PBEsol predicts that Rh<sub>2</sub>PtIn (I4/mmm) has a computed E<sub>g</sub> of 0.00 eV.
AM05 predicts that lanthanum lutetium oxide(11-20) surface (P3m1) (t<sub>film</sub> = 3.7 Å) has a computed E<sub>g</sub> of 3.33 eV. In experiments on LaLuO3 (Pnma), the optical gap is 5.6 eV (at an unstated temperature, on a single crystal).
HISS predicts that RbBS<sub>3</sub>(001) surface (P2<sub>1</sub>/c) (t<sub>film</sub> = 8.4 Å) has a computed E<sub>g</sub> of 4.00 eV.
vdW-DF3-opt2 gives B19 MoRh(100) surface (t<sub>film</sub> = 13.1 Å) a computed E<sub>g</sub> of 0.00 eV. When bulk MoRh (phase not stated) is measured, the band gap is 0 eV (a metal, no gap).
HISS+SOC gives the (100) surface of SrPd2Sb (Pnma) (3.9 Å film) a computed E<sub>g</sub> of 0.00 eV.
PBEsol predicts that YZr<sub>3</sub>C<sub>2</sub>S<sub>2</sub>(11-20) surface (P3m1) (t<sub>film</sub> = 5.2 Å) has a computed E<sub>g</sub> of 0.00 eV.
PBEsol predicts that a (001)-oriented slab of RuNiSi (thickness ≈ 10 Å, indices referred to the ordered cell, Co substituted for the outermost Ni) has a computed E<sub>g</sub> of 0.00 eV.
HSE06 predicts that Pd<sub>3</sub>Cu<sub>7</sub>(100) surface (C2/m) (t<sub>film</sub> = 6.4 Å) has a computed E<sub>g</sub> of 0.00 eV.
rev-vdW-DF2 gives TlInZrBr6 (R3) a computed E<sub>g</sub> of 2.27 eV.
HSE06 predicts that M-fergusonite lutetium niobate(110) surface (t<sub>film</sub> = 9.3 Å) has a computed E<sub>g</sub> of 5.10 eV.
v2-sregTM gives BaCa<sub>3</sub>Sn<sub>2</sub>Sb<sub>4</sub> (C2) a computed E<sub>g</sub> of 0.00 eV.
HSE06 gives a (110)-oriented slab of GdHg (thickness ~13 Å, Mn replacing the outermost Gd atoms) a computed E<sub>g</sub> of 0.00 eV.
rSCAN predicts that SnGe3Se3Te (Cm) has a computed E<sub>g</sub> of 0.53 eV.
HISS predicts that yttrium indium oxide(100) surface (Pnma) (t<sub>film</sub> = 8.7 Å) has a computed E<sub>g</sub> of 4.04 eV. Experimentally, bulk YInO3 (P63cm) has a band gap of 3.8 eV (powder, diffuse reflectance edge).
HSE06 predicts that ZrPd2In (P4/mmm) has a computed E<sub>g</sub> of 0.00 eV. As measured, ZrPd2In (Heusler, Fm-3m) has a band gap of 0 eV (a metal, no gap).
HSE06 gives BaSrNCl(11-20) surface (R3m) (t<sub>film</sub> = 11.8 Å) a computed E<sub>g</sub> of 1.68 eV.
HSE06 gives YSc<sub>2</sub>Hf<sub>3</sub>Ir<sub>6</sub> (Immm) a computed E<sub>g</sub> of 0.00 eV.
vdW-DF predicts that NbMnRuIr(110) surface (F-43m) (t<sub>film</sub> = 6.5 Å) has a computed E<sub>g</sub> of 0.00 eV.
HSE06 gives lead metastannate (R3c) a computed E<sub>g</sub> of 2.84 eV. Measurements on PbSnO3 (Fd-3m) find a band gap of 2.8 eV (powder, UV-vis diffuse reflectance).
vdW-DF2 gives Ba<sub>2</sub>As(110) surface (Fm-3m) (t<sub>film</sub> = 16.4 Å) a computed E<sub>g</sub> of 0.00 eV.
HSE06 gives Ba<sub>4</sub>AgP (P2/m) a computed E<sub>g</sub> of 0.00 eV.
PBEsol predicts that Sc<sub>8</sub>MnFeAl<sub>6</sub> (I4/mmm) has a computed E<sub>g</sub> of 0.00 eV.
HSE06 predicts that Fe<sub>2</sub>Co<sub>3</sub>Ga (C2/m) has a computed E<sub>g</sub> of 0.00 eV.
PBE0 predicts that Ba<sub>2</sub>TeH<sub>2</sub> (I4/mmm) has a computed E<sub>g</sub> of 3.09 eV.
OFR2 gives Bi<sub>4</sub>P<sub>3</sub>Se (Pm) a computed E<sub>g</sub> of 0.00 eV.
PBEsol predicts that MgBeZnTe<sub>3</sub>(11-20) surface (P3m1) (t<sub>film</sub> = 10.6 Å) has a computed E<sub>g</sub> of 1.86 eV.
PBEsol gives HgAsP(11-20) surface (R3m) (t<sub>film</sub> = 10.2 Å) a computed E<sub>g</sub> of 0.15 eV.
HSE06 gives Pb<sub>2</sub>PdCl<sub>6</sub>(001) surface (P2<sub>1</sub>/c) (t<sub>film</sub> = 4.0 Å) a computed E<sub>g</sub> of 3.27 eV.
HSE06 gives MnP-type PtGe (Pnma) a computed E<sub>g</sub> of 0.00 eV. Experimentally, PtGe (Pnma) has a band gap of 0 eV (B31, a metal, no gap).
r2SCAN gives Bi<sub>3</sub>As<sub>2</sub>Se<sub>2</sub> (P-1) a computed E<sub>g</sub> of 0.00 eV.
r2SCAN predicts that a (010)-oriented slab of Ba<sub>4</sub>Ag<sub>2</sub>N (roughly 12 angstroms thick, using the ordered phase's crystallographic axes) has a computed E<sub>g</sub> of 0.00 eV.
HSE06 predicts that In<sub>2</sub>Ga<sub>2</sub>PSb<sub>3</sub>(11-20) surface (P3m1) (t<sub>film</sub> = 4.3 Å) has a computed E<sub>g</sub> of 2.08 eV.